Simulation summary

Li₂HOI (space group Pnma, No. 62)
functional: B3LYP
calculated smallest direct gap: 6.000 eV

minrecordite (CaZnC₂O₆)
functional: DFT-r2SCAN
calculated smallest direct gap: 5.623 eV

InAlO₃ (space group P6₃/mmc, No. 194), using the InGaO₃ cell parameters
functional: DFT-PBEsol
calculated smallest direct gap: 2.068 eV

In₃GaP₄ (space group Amm2, No. 38), at a pressure of 6 GPa
functional: PBE0
calculated smallest direct gap: 2.398 eV
experimental value: In0.75Ga0.25P (P63mc): band gap 1.6 eV (nanostructure, 10 K, photoluminescence assigned to band-to-band emission)

zinc-blende CdSe (space group F4̄3m, No. 216)
functional: GW (G0W0@PBEsol)
calculated smallest direct gap: 1.161 eV
experimental value: band gap 1.7 eV (sphalerite, 300 K, direct)

WN₂ (space group P6̄m2, No. 187), +2% uniaxial deformation along [11̄00], cell otherwise fixed
functional: DFT-PBE
calculated smallest direct gap: 1.366 eV

vacancy-ordered double perovskite Cs₂GeCl₆
functional: HSE06@PBE
calculated smallest direct gap: 3.451 eV

PtSe₂, two-dimensional crystal, using the PtS₂ cell parameters
functional: HSE06@PBE
calculated smallest direct gap: 1.914 eV

Ga₃AlSb₂As₂ (space group P4̄m2, No. 115)
functional: DFT-r2SCAN
calculated smallest direct gap: 0.771 eV

K₂ClI (space group P4/mmm, No. 123), using the Tl₂ClI cell parameters
functional: rSCAN
calculated smallest direct gap: 4.791 eV

Ge₅SiN₈ (space group Pm, No. 6), at a pressure of 20 GPa
functional: HSE06@PBE
calculated smallest direct gap: 4.344 eV

Al3Ta3N8 (space group Pm)
functional: DFT-r2SCAN
calculated smallest direct gap: 2.830 eV

GeSe, two-dimensional crystal
functional: DFT-PBEsol
calculated smallest direct gap: 0.889 eV

MoSeTe (space group P6̄m2, No. 187)
functional: DFT-PBEsol
calculated smallest direct gap: 1.063 eV

GeSnC₂ (space group P6̄m2, No. 187)
functional: rev-vdW-DF2
calculated smallest direct gap: 1.271 eV

Sc₄Al₃N₇ (space group R3m, No. 160)
functional: r2SCAN0
calculated smallest direct gap: 3.538 eV